{"formula": "Cd2ZnSeTe2", "sg": "Imm2", "xc": "HSE06@PBE", "calculated minimum direct band gap [eV]": 1.292}
{"formula": "TaHfWC3", "sg": "I4mm", "case": "in the TaNbWC3 lattice", "xc": "r²SCAN", "average DOS within approximately ±0.2 eV of the Fermi level [states/eV per atom]": 0.314}
{"formula": "MnRuP2", "sg": "P2_1/m", "case": "biaxially strained by -4.5% in the (100) plane", "xc": "PBEsol", "lattice constant a [Å]": 5.657, "lattice parameter b [Å]": 2.821, "unit-cell parameter c [Å]": 5.757, "crystal density [g/cm^3]": 7.880, "average distance from each atom to its closest neighbor [Å]": 2.260, "shortest Mn nearest-neighbour distance [Å]": 2.236}
{"formula": "CsRbTiCl6", "sg": "F-43m", "xc": "PBE", "polycrystalline Poisson's ratio ν (Hill average)": 0.288, "longitudinal wave speed cL in a polycrystal [km s⁻¹]": 2.388, "speed of sound (shear waves, polycrystal) [km s⁻¹]": 1.303, "Debye temperature from elastic constants [K]": 137.2}
{"formula": "KGaO2", "sg": "P4/mmm", "xc": "LDA", "average DOS within approximately ±0.2 eV of the Fermi level [states/eV per atom]": 0.170, "⟨vF⟩ [10⁵ m/s]": 3.100}
{"formula": "In3Ga2AlSb6", "sg": "Cm", "xc": "r²SCAN", "crystal density [g/cm^3]": 5.364, "average distance from each atom to its closest neighbor [Å]": 2.706, "lattice constant a [Å]": 16.66, "lattice parameter b [Å]": 4.474, "unit-cell parameter c [Å]": 10.72, "angle between the a and c axes of the conventional cell [deg]": 105.9}
{"formula": "WSSe", "sg": "P3m1", "experiment": "WSSe (P3m1): optical gap = 1.84 eV (film, 1 layer, photoluminescence band centre)", "xc": "rev-vdW-DF2", "calculated band-gap energy [eV]": 0.79}
{"formula": "Au2As2S3TeSe2", "sg": "Cm", "xc": "PBE", "formation energy from the elements [eV per atom]": 0.03}